DFT results

Q: What does PET-OMat-S (machine-learned potential) give for delafossite CuGaO₂ (R3̄m) (remark: without LO-TO splitting)?
A: The maximum zone-center phonon frequency (no LO-TO splitting) is 676 1/cm.
In experiments on it, the highest zone-centre phonon is 729 cm⁻¹ (rhombohedral delafossite, Raman spectroscopy).

Q: What does WC give for the Ag-Zr compound AgZr₃ (P6̄m2)?
A: The electronic density of states near the Fermi level (within about 0.2 eV) is 1.050 states/eV per atom and the average electron speed at the Fermi level is 3.320 10⁵ m/s.

Q: What does PET-OMat-S (machine-learned potential) give for the W-Ga compound W₂Ga (I4/mcm)?
A: The mean atomic volume is 15.6 Å³ per atom.

Q: What does r2SCAN+D3(BJ) give for 3R-TaS₂ (+2% biaxial strain parallel to (0001), zero out-of-plane strain)?
A: The electronic density of states near the Fermi level (within about 0.2 eV) is 0.806 states/eV per atom, the average electron speed at the Fermi level is 2.479 10⁵ m/s, the strain energy Es is 13.21 meV/atom and the mean in-plane normal stress in the tension-positive convention is 5.232 GPa.